As measured, MoSe2 (2H, P63/mmc) has a band gap of 1.14 eV (single crystal, 300 K, photoluminescence). At the HSE06 hybrid DFT level, MoSe2 (R-3m) shows a calculated band gap of 0.00 eV.

According to MGGAC, CdTlAsCl6 (P312, no. 149) has a me* of 1.52 m0.

According to r2SCAN meta-GGA, FeNdSi3 (Fmm2, no. 42) has a mean atomic volume of 16.3 Å³ per atom.

At the DFT (PBEsol) level, Ba6Se3TeS2 (C2/m, no. 12) shows a compression modulus of 40 GPa.

At the r2SCAN meta-GGA level, YbCs2Cl4 (I4/mmm, no. 139) (at a pressure of 3 GPa) shows a mean atomic volume of 32.0 Å³ per atom.

According to DFT (PBEsol), RbNaSb2S4 (C2) has a mean atomic volume of 28.1 Å³ per atom.

According to DFT (PBEsol), AlCo2Si (P4/mmm, no. 123) has a density of electronic states g(E) within roughly 0.4 eV on either side of the Fermi level of 0.469 states/eV per atom, a spin polarization near EF of 11.93 %, a max. Γ phonon freq. (computed cell) of 426.4 cm⁻¹, a largest single-site spin moment (m_max) of 0.588 μB and a ΔE_mix vs. Pm-3m CoSi and Pm-3m CoAl of -54.33 meV/atom.

At the DFT (PBEsol) level, ZrSrO2Se (P4mm, no. 99) shows an elastic stiffness coefficient c13 of 70.66 GPa, an elastic stiffness coefficient c33 of 93.60 GPa, an elastic stiffness coefficient c44 of 23.67 GPa, a Poisson's ratio (Voigt–Reuss–Hill average) of 0.323, a polycrystalline longitudinal sound velocity of 5.306 km s⁻¹ and a speed of sound (shear waves, polycrystal) of 2.715 km s⁻¹.

According to AFQMC, ordered Cd0.5Hg0.5S (P-4m2, no. 115) (SL with (m, n) = (1, 1)) has a cohesive energy of 2.427 eV/atom.

According to DFT (PBEsol), ordered Sr0.75Ca0.25Hg2 (Cm, no. 8) has a ρ_calc of 9.923 g/cm^3, an average nearest-neighbor distance of 3.039 Å, a unit-cell edge length a of 9.971 Å, a b of 7.439 Å, a lattice constant c of 9.947 Å and an angle between the a and c axes of the conventional cell of 120.1 °.

According to vdW-DF-cx, GaNiTi4C2 (P-6m2, no. 187) has a density of electronic states g(E) within roughly 0.2 eV on either side of the Fermi level of 0.492 states/eV per atom.

At the r2SCAN+D3(BJ)-ATM level, ordered In0.25Ga0.75P0.25Sb0.5As0.25 (Pmm2, no. 25) (uniaxially strained by -1% along [001]) shows an energy difference ΔE with respect to the unstrained lattice of 0.558 meV/atom and a σ_uniaxial (tensile > 0) of -0.679 GPa.

According to optB88-vdW, Ni2Co (I4/mmm, no. 139) has a mean atomic volume of 10.8 Å³ per atom.

According to HSE06 hybrid DFT, ordered Cd0.2Hg0.4Zn0.4S (I-4m2, no. 119) has an E_f of -0.63 eV/atom.

According to r2SCAN meta-GGA, AgBaI2Br (C2, no. 5) has a lowest optical phonon frequency at Γ (imaginary shown as negative) of 14.30 cm⁻¹, an orientationally averaged electronic relative permittivity εr,∞ of 3.839 and a mean long-wavelength refractive index of 1.959.

According to DFT (PBEsol), SrSe4 (C2/c, no. 15) has a mean distance between the Se site and its first-shell neighbors of 2.476 Å.

At the r2SCAN meta-GGA level, CuCo2Nb3 (P-3m1, no. 164) shows a density of electronic states g(E) within roughly 0.2 eV on either side of the Fermi level of 0.810 states/eV per atom.

At the r2SCAN meta-GGA level, ordered Zr0.25Ti0.75Si (Cm, no. 8) (+2% uniaxial deformation along [100], cell otherwise fixed) shows a density of electronic states g(E) within roughly 0.2 eV on either side of the Fermi level of 0.363 states/eV per atom, an energy difference ΔE with respect to the unstrained lattice of 4.203 meV/atom and a σ_uniaxial (tensile > 0) of 4.277 GPa.

At the DFT (PBEsol) level, Cs2GeF2Cl4 (I4/mmm, no. 139) shows a mean atomic volume of 27.6 Å³ per atom.

At the PET-OMat-S+D3(BJ) (machine-learned potential) level, BeCsBr3 (Cmc21, no. 36) (remark: doubtful: it relaxed to a cell whose proportions differ from the given one's by over 8%) shows a Voigt–Reuss–Hill shear modulus of 5.64 GPa, an isotropic Young's modulus in the Voigt–Reuss–Hill (VRH) scheme of 14.32 GPa, a Poisson's ratio (Voigt–Reuss–Hill average) of 0.269, a polycrystalline longitudinal sound velocity of 2.132 km s⁻¹, a speed of sound (shear waves, polycrystal) of 1.199 km s⁻¹ and a θD from elastic constants of 124.7 K.

According to DFT (PBEsol), In4GaAsBi4 (Imm2, no. 44) has an E_f of 0.03 eV/atom.

According to PET-MAD-S 1.6 (machine-learned potential), Zr2Se (P63/mmc, no. 194) ((11-20) biaxial strain, ε = +1.5%) has a lowest optical phonon frequency at Γ (imaginary shown as negative) of 65.67 cm⁻¹.

At the DFT (PBEsol) level, Pb3Zn2SeSTe3 (Cm) shows a me* of 0.21 m0.

At the DFT (PBEsol) level, ordered Zn0.5Cd0.25Hg0.25S0.75Se0.25 (Amm2, no. 38) ((100) biaxial strain, ε = +0.75%) shows an energy difference ΔE with respect to the unstrained lattice of 0.879 meV/atom and an average in-plane stress (σxx + σyy)/2 (tensile > 0) of 0.826 GPa.

At the HSE06 hybrid DFT level, ZrWC2 (P-6, no. 174) shows an E_f of 0.01 eV/atom.

At the HSE06 hybrid DFT level, CuNi2Ir (P4/mmm, no. 123) shows a calculated band gap of 0.00 eV.

According to DFT (PBEsol), BaSeBr (Immm, no. 71) has a me* of 0.50 m0.

According to DFT (PBEsol), Pb3Ga2La4Ge3 (C2, no. 5) has a calculated band gap of 0.00 eV.

According to DFT-LDA, AgAuCuPSe4 (I-4) (remark: doubtful: the cell and its end members may not have kept one structure) has a ΔE_mix vs. I-4 Ag2CuPSe4 and I-4 Au2CuPSe4 of -0.056 meV/atom.

According to r2SCAN meta-GGA, SiC3O8 (C2, no. 5) has a mean atomic volume of 9.9 Å³ per atom.

At the AM05 level, AlTiZnGa (Pmmm) shows a density of electronic states g(E) within roughly 0.2 eV on either side of the Fermi level of 0.291 states/eV per atom and a ⟨vF⟩ of 6.542 10⁵ m/s.

According to DFT (PBEsol), MgZrCu (P4/nmm) (on the lattice of MgZrAg) has an ab-plane electron-phonon resistivity at room temperature of 19.36 μΩ·cm, a phonon-induced electrical resistivity in the c direction at room temperature of 25.52 μΩ·cm, a λep of 0.314 and an electronic mean free path ℓ at room temperature of 8.769 nm.